Within PBEsol, In₃Sc₄Te₄Y [No. 107] is found to have a calculated bandgap energy of 0.0 eV. Within HSE06, HfIr₂Y [No. 123] is found to have a cell volume per atom of 19 Å3/atom. AgAlGeS₄ [No. 82] was studied in LDA, where its cell volume per atom equals 21 Å3/atom. Within PET-OMAD-S (machine-learned potential), Al₄As₄GaSb [No. 44] is found to have a cell volume per atom of 24 Å3/atom. AgAsCl₆Rb₂ [No. 225] was studied in PBEsol, where its lowest q = 0 optical phonon frequency ν_opt (minus sign if imaginary) equals -28.68 cm-1. When CdMg3Te4 (alloy, F-43m) is measured, the band gap is 2.8 eV (film). Within HSE06, CdMg₃Te₄ [No. 25] is found to have a calculated bandgap energy of 2.7 eV. AgBS2 [I-42d] was studied in PBEsol on HSE06 bands with spin–orbit coupling (remark: doubtful), where its spherically averaged electron mobility μ_n (300 K) equals 262.5 cm²/Vs, its μ_n (⊥ c, T = 300 K) equals 246.2 cm²/Vs, its electron mobility μ_e in the c direction at 300 K equals 295.2 cm²/Vs, its average electron mobility in the strained plane at 300 K equals 246.2 cm²/Vs, its cross-plane electron mobility (normal to the strained plane, 300 K) equals 295.2 cm²/Vs and its orientation-averaged mobility of holes at 300 K equals 30.98 cm²/Vs. Hf₂PdW [No. 123] ([110] axis strained uniaxially by +4.5%) was studied in HSE06, where its cell volume per atom equals 19 Å3/atom.